formula; symmetry; system; lab value; functional; result
Ag2BeSnTe4; I-4; neutral missing tellurium atom; -; r2SCAN+rVV10; change in total cell magnetization due to one vacancy 0.00 μB
W4B3; C2/m; (40-1) surface; -; r2SCAN meta-GGA; surface energy per unit area 2.8 J/m^2
Mo2Fe3Si; P6_3/mmc; -; -; r2SCAN meta-GGA; compression modulus 218 GPa
MgTiPt2 (331); Fm-3m; -; -; r2SCAN meta-GGA; work function 4.1 eV
V6O13 (hexavanadium tridecaoxide); C2/m; neutral missing vanadium atom, vanadium chemical potential at its upper limit; -; r2SCAN+U; E_form 6.2 eV
BaZnOS (barium zinc oxysulfide); Cmcm; -; volume = 19.47 Å³/atom (240 K, diffraction); r2SCAN+rVV10; mean atomic volume 19 A^3/atom
La2ZnO4; Pnma; -; -; r2SCAN meta-GGA; "rigidity modulus 39 GPa; Young's modulus 103 GPa"
Mn3Fe; Pmmm; -; -; r2SCAN meta-GGA; "rigidity modulus 55 GPa; Young's modulus 135 GPa"
Ti4BeN2; Cmcm; -; -; DFT (PBEsol); mean atomic volume 11 A^3/atom
TaV2C2; R-3m; dilute Au impurity; -; r2SCAN meta-GGA; "enthalpy of solution of Au 2.02 eV; enthalpy of solution of Au at saturation 2.10 eV; volume change per Au solute atom 12.8 Å^3"
NaGe2VO6; C2/c; -; -; r2SCAN+U; E_f -2.1 eV per atom
Sc3NiGe2; Pnma; -; -; r2SCAN meta-GGA; "ρ 5.05 g/cc; energy above the convex hull of competing phases 18 meV/atom; cohesive energy E_c 4.93 eV per atom; DOS(E_F) 0.51 per eV per atom"